- zinc-blende cadmium(II) selenide (#216): HSE06 theoretical minimum direct band gap 1.52 eV, theoretical energy gap including spin-orbit interaction 1.39 eV [measured: band gap 1.7 eV (sphalerite, 300 K, direct)]
- tetragonal Ga2O6Sr3 (#139): HSE06 theoretical minimum direct band gap 3.57 eV, theoretical energy gap including spin-orbit interaction 2.85 eV
- CaO3 (Aea2): HSE06 theoretical minimum direct band gap 4.67 eV
- orthorhombic barium zinc oxysulfide (#63): HSE06 theoretical minimum direct band gap 3.69 eV, theoretical energy gap including spin-orbit interaction 3.40 eV [measured: band gap 3.9 eV (powder, diffuse reflectance)]
- FeAsTe (P21/c): r2SCAN theoretical minimum direct band gap 0.93 eV
- monoclinic BaN3W (#14): HSE06 theoretical minimum direct band gap 2.36 eV
- tetragonal ordered Mg0.25Cd0.5Zn0.25Te (#82): HSE06 theoretical minimum direct band gap 2.08 eV
- Cu2SiS3 (Cmc21): HSE06 theoretical minimum direct band gap 2.63 eV [measured: Cu2SiS3 (Cc): band gap 2.56 eV (powder)]
- monoclinic CdO5Se2 (#15): HSE06 theoretical minimum direct band gap 4.71 eV, theoretical energy gap including spin-orbit interaction 4.59 eV
- BiTaO4 (Pnna): HSE06 theoretical minimum direct band gap 4.49 eV, theoretical energy gap including spin-orbit interaction 4.18 eV [measured: BiTaO4 (P-1): band gap 2.77 eV (powder, UV-visible diffuse reflectance); BiTaO4 (phase not stated): band gap 2.7 eV]
- triclinic Ba4F17Y3 (#1): r2SCAN theoretical minimum direct band gap 7.55 eV
- monoclinic CaN3W (#12): HSE06 theoretical minimum direct band gap 1.47 eV
- rhombohedral Cd2HgO3 (#166): HSE06 theoretical minimum direct band gap 1.48 eV, theoretical energy gap including spin-orbit interaction 1.34 eV
- orthorhombic Ba4Cu2O9Sc2 (#69): r2SCAN theoretical minimum direct band gap 0.88 eV
- orthorhombic CdGaNO (#29): HSE06 theoretical minimum direct band gap 1.68 eV
- Zr3SiO8 (I-42m): HSE06 theoretical minimum direct band gap 5.86 eV, theoretical energy gap including spin-orbit interaction 5.65 eV